DFT results

Q: What does PBEsol give for Li3Sn2Bi2 [C2/m]?
A: The ρ_calc is 6.929 g/cm3, the average distance from each atom to its closest neighbor is 2.831 Å, the a is 12.69 Å, the unit-cell parameter b is 4.628 Å, the c-axis lattice parameter is 5.804 Å and the lattice angle β of the conventional cell is 108.1 °.

Q: What does PBE give for hexagonal NiRu₅ [P-6m2]?
A: The E_form is 0.05 eV/atom.

Task: estimate the r2SCAN result for Y3GaP4 [Pm-3m] (remark: doubtful).
Answer: near-Fermi-level density of states (DOS, window half-width ≈ 0.2 eV) 0.226 states/eV per atom

Task: estimate the PBEsol result for rhombohedral AgYOS [R3m].
Answer: calculated lowest direct band-gap energy E_dir 1.123 eV

Task: estimate the PBE+D3(BJ) result for hexagonal MoTi₃S₈ [P-6m2] (under uniaxial strain of +1.6% in the [11-20] direction).
Answer: c-axis lattice parameter 23.44 Å, ρ_calc 3.783 g/cm3, average distance from each atom to its closest neighbor 2.413 Å, minimum first-shell coordination distance d_min of S 2.409 Å, longest S bond length in the first coordination shell 2.432 Å and average transverse strain -0.375 %

Task: estimate the rSCAN result for a 2D sheet of W₂S₃Se (remark: doubtful).
Answer: ionization potential 6.00 eV

Q: What does PBE give for tetragonal FeHf₁₀Sb₅ [I422]?
A: The largest atomic spin magnetic moment is 1.560 μ_B.

Task: estimate the PBE result for VMoN2 [P-6m2] (remark: doubtful: it includes the strain energy of another functional's geometry).
Answer: E_form -0.63 eV/atom

Q: What does PBE give for SiGe7 [Pmm2]?
A: The ρ_calc is 4.745 g/cm3, the average distance from each atom to its closest neighbor is 2.463 Å, the a is 4.042 Å, the unit-cell parameter b is 13.30 Å, the c-axis lattice parameter is 6.984 Å and the mean distance between the silicon site and the 4 closest atoms is 2.440 Å.

Q: What does PBEsol give for trigonal Al₃NiRuIr [P3m1]?
A: The ρ_calc is 9.361 g/cm3, the average distance from each atom to its closest neighbor is 2.522 Å, the a is 4.170 Å, the c-axis lattice parameter is 5.100 Å and the mean distance between the ruthenium site and the 8 closest atoms is 2.551 Å.

Q: What does r2SCAN give for cubic CdAu₂Y [Fm-3m] (constrained to the YAu₂In lattice)?
A: The near-Fermi-level density of states (DOS, window half-width ≈ 0.2 eV) is 0.504 states/eV per atom and the mean carrier speed at the Fermi energy is 7.725 10⁵ m/s.

Task: estimate the r2SCAN result for a 2D sheet of SnZrS₄ (remark: doubtful: it includes the strain energy of another functional's geometry).
Answer: E_form -1.09 eV/atom

Q: What does SevenNet-l3i5+D3(BJ) (machine-learned potential) give for tetragonal SnTiSr₂O₆ [P4/mmm]?
A: The cell volume per atom is 12.8 Å3/atom.

Q: What does PET-MAD-S 1.6 (machine-learned potential) give for tetragonal ScYN₂ [P4/mmm] (under uniaxial strain of -0.8% in the [110] direction) (remark: without LO-TO splitting)?
A: The highest phonon wavenumber at q = 0 (without LO–TO splitting) is 513 cm^-1.

Task: estimate the PBEsol result for cubic InNiPtMn [F-43m].
Answer: magnetization M 1.05 μ_B/atom

In experiments on TiO2 (P42/mnm), the volume is 10.39 Å³/atom (300 K, diffraction).
Q: What does r2SCAN give for tetragonal TiO₂ [P4₂/nmc]?
A: The cell volume per atom is 9.8 Å3/atom.